{"formula": "TiNb3Ru4", "sg": "Cmmm", "xc": "PBE", "average volume per atom [A^3/atom]": 16}
{"formula": "GeSiO₄", "sg": "Cmmm, No. 65", "case": "+1.5% biaxial strain in the (001) plane", "xc": "PBE+D3", "average volume per atom [A^3/atom]": 9}
{"formula": "In₅N₂Sb₃", "sg": "I-4m2, No. 119", "case": "+0.8% biaxial strain in the (001) plane", "xc": "PET-OMat-S (machine-learned potential)", "average volume per atom [A^3/atom]": 27}
{"formula": "MgCoSn₄", "sg": "I4/mcm, No. 140", "xc": "PBE", "average volume per atom [A^3/atom]": 22}
{"formula": "TiMoSi₄", "sg": "Amm2, No. 38", "case": "+1.6% uniaxial strain along [100]", "xc": "PBEsol", "average volume per atom [A^3/atom]": 14}
{"formula": "MgIn2HfO6", "sg": "P-6m2", "xc": "PBE", "average volume per atom [A^3/atom]": 13}
{"formula": "Na4Cr4PAs3", "sg": "Pmm2", "xc": "PET-OMat-S (machine-learned potential)", "average volume per atom [A^3/atom]": 19}
{"formula": "WNbC₂", "sg": "P4/mmm, No. 123", "xc": "PET-OMat-S (machine-learned potential)", "average volume per atom [A^3/atom]": 11}
{"formula": "β-MgPd3", "sg": "Pm-3m", "xc": "r²SCAN", "average volume per atom [A^3/atom]": 15}
{"formula": "Fe₂CoMn", "sg": "R3m, No. 160", "case": "-1% biaxial strain in the (0001) plane", "xc": "PBE", "remark": "doubtful", "average volume per atom [A^3/atom]": 11}
{"formula": "lacunar spinel Mo₄AlS₈", "sg": "F-43m, No. 216", "case": "at 1.5 GPa", "xc": "AM05", "average volume per atom [A^3/atom]": 17, "measured": "Mo4AlS8 (F-43m) at ambient pressure: volume 17.65 Å³/atom (diffraction)"}
{"formula": "CsCu₂Br₃", "sg": "Cmcm, No. 63", "case": "at 3 GPa", "xc": "PBEsol", "average volume per atom [A^3/atom]": 24, "measured": "CsCu2Br3 (Cmcm) at ambient pressure: volume 29.52 Å³/atom (diffraction)"}
{"formula": "Ge2Si", "sg": "I-4m2", "case": "+1% biaxial strain in the (001) plane", "xc": "PBEsol", "average volume per atom [A^3/atom]": 22}
{"formula": "Sb", "sg": "Pm-3m, No. 221", "xc": "PBE+D3(BJ)", "average volume per atom [A^3/atom]": 28, "measured": "volume 31.55 Å³/atom (diffraction)"}
{"formula": "MnFePtNi", "sg": "Pmmm, No. 47", "xc": "SevenNet-l3i5 (machine-learned potential)", "average volume per atom [A^3/atom]": 13}
{"formula": "PtNiGe₂", "sg": "Pmc2₁, No. 26", "xc": "PET-OMat-S (machine-learned potential)", "average volume per atom [A^3/atom]": 15}